Simulation summary

Ag1 Sn2 (space group No. 139); PET-OMat-S (machine-learned potential); mean atomic volume 24.3 Å^3/atom
Hf1 K1 La1 O6 Sn1 (space group No. 99); GGA-PBEsol; mean atomic volume 13.5 Å^3/atom
InAgO (space group P4/mmm); RPBE; mean atomic volume 19.0 Å^3/atom
cubic CaZrO3 (space group Pm-3m); GGA-PBEsol; mean atomic volume 13.8 Å^3/atom; vs observed: volume 12.99 Å³/atom (diffraction)